Simulation summary

calcium bismuth tantalum oxide Ca₂BiTaO₆ (No. 123) / r2SCAN+rVV10 / cell volume per atom 14.7 A^3/atom
SnPb₆SeTe₆ (No. 160) / PBE / D_calc 7.645 g/cm3 / avg. NN distance r_NN 3.223 angstrom / a 4.590 angstrom / unit cell dimension c 78.80 angstrom
niobium tin sulfide NbSnS₄ (No. 187) / r2SCAN+D3(BJ) / ΔE_f -0.75 eV/atom
CaF2 (Fm-3m) / PBEsol (remark: without LO-TO splitting) / ω_max(Γ) 320 cm^-1; vs expt.: highest zone-centre phonon = 320 cm⁻¹ (fluorite, Raman spectroscopy)
potassium tetrabromopalladate(II) (No. 123) / PBE / calculated E_g (direct) 1.185 eV; vs expt.: optical gap = 1.82 eV (single crystal, 8 K, optical absorption)
TaGe₂Sb (No. 160), +3% equibiaxial strain in (0001), other strain components zero / r²SCAN / avg. NN distance r_NN 2.679 angstrom / smallest first-neighbour distance of germanium 2.598 angstrom / distance from Ge to its farthest first-shell neighbor 2.691 angstrom
calcium titanium sulfide CaTi₂S₄ (No. 74) / PBEsol / magnetization M 0.27 μ_B/atom
Mo₂GaC MAX phase / LDA / average DOS within approximately ±0.2 eV of the Fermi level 0.577 states/eV per atom